Computed values

triclinic Y₅BiSc₂O₁₂ (P1) by r2SCAN meta-GGA → V/N 14 Å³/atom
rock salt HgTe (Fm-3m) by PET-OMat-S (machine-learned potential) → V/N 29 Å³/atom [experiment: HgTe (F-43m): volume 33.50 Å³/atom (diffraction)]
orthorhombic MoSSe (Pmmn) by MACE-MPA-0+D3(BJ) (machine-learned potential) → V/N 19 Å³/atom
rhombohedral Hf₃ZrSe₈ (R-3m) by rev-vdW-DF2 → V/N 26 Å³/atom
Fe (Fm-3m) by r2SCAN meta-GGA (remark: doubtful) → V/N 12 Å³/atom [experiment: Fe (Im-3m): volume 11.73 Å³/atom (diffraction)]
monoclinic Zn₂Ga₂Al₃ (C2/m) by r2SCAN+SOC → V/N 16 Å³/atom
Ir4Pt2Al3Co3 (I4/mmm) by r2SCAN meta-GGA (remark: doubtful: it relaxed to a cell whose proportions differ from the given one's by over 8%) → V/N 13 Å³/atom
rhombohedral In₄BiSb₃S₈ (R-3m) by r2SCAN meta-GGA → V/N 25 Å³/atom
Ti4TaRu (C2/m) by r2SCAN+SOC → V/N 16 Å³/atom
orthorhombic ScAgTe₂O₈ (Cmmm) by r2SCAN meta-GGA → V/N 13 Å³/atom
CsCl-type LaIn (Pm-3m) by r2SCAN meta-GGA → V/N 31 Å³/atom
monoclinic IrRhPt₄Al₈ (P2/m) by HSE06 hybrid DFT → V/N 15 Å³/atom
rhombohedral Bi₂SSe₂ (R3m) by rVV10 → V/N 29 Å³/atom
ordered pyrite NaO₂ by DFT (PBEsol) → V/N 13 Å³/atom [experiment: NaO2 (Pnnm): volume 13.53 Å³/atom (diffraction)]
Zr8Zn4In3Ga (Immm) by MACE-MPA-0 (machine-learned potential) → V/N 20 Å³/atom
Ir2CoNiRh2Al8 (Imm2) by DFT (PBEsol) → V/N 14 Å³/atom
tetragonal Rb₂MgCl₂I₂ (I4/mmm) by r2SCAN meta-GGA → V/N 34 Å³/atom
tetragonal CaPt₂GaSi (P4/nmm) by PET-MAD-S 1.6 (machine-learned potential) → V/N 18 Å³/atom
tetragonal Sc₃CoZn₂ (P4/mmm) by SevenNet-0 (machine-learned potential) → V/N 18 Å³/atom
Ta2Ru3Al (P4/mmm) by PET-MAD-S 1.6 (machine-learned potential) → V/N 15 Å³/atom
orthorhombic SrPb₄S₅ (Immm) by DFT (PBEsol) → V/N 26 Å³/atom
Nb16ZrV (C2/m) by DFT (PBEsol) → V/N 17 Å³/atom
monoclinic CaNb₃O₈ (Cm) by DFT (PBEsol) → V/N 14 Å³/atom
Ti3Ru (Immm) by PET-OMAD-S (machine-learned potential) → V/N 15 Å³/atom
tetragonal Sc₂LiAl₂ (P4/mbm) by HSE12s → V/N 20 Å³/atom
monoclinic FeCo₂Ni₄ (Cm) by DFT (PBEsol) → V/N 10 Å³/atom
orthorhombic CaSc₂O₄ (Cmcm) by PBE0-1/3 → V/N 12 Å³/atom [experiment: CaSc2O4 (Pnma): volume 11.80 Å³/atom (diffraction)]
ScIn3GaN5 (Imm2) by r2SCAN+D3(BJ)-ATM → V/N 14 Å³/atom
monoclinic LaY₅C₃Se₃ (Cm) by vdW-DF3-opt1 → V/N 20 Å³/atom
orthorhombic Mg₂LaPrPt₂In₆ (Pmm2) by DFT (PBEsol) → V/N 22 Å³/atom
KReClF5 (I4mm) by DFT (PBEsol) → V/N 25 Å³/atom
hexagonal Pd₂Ge by HSE06 hybrid DFT → V/N 15 Å³/atom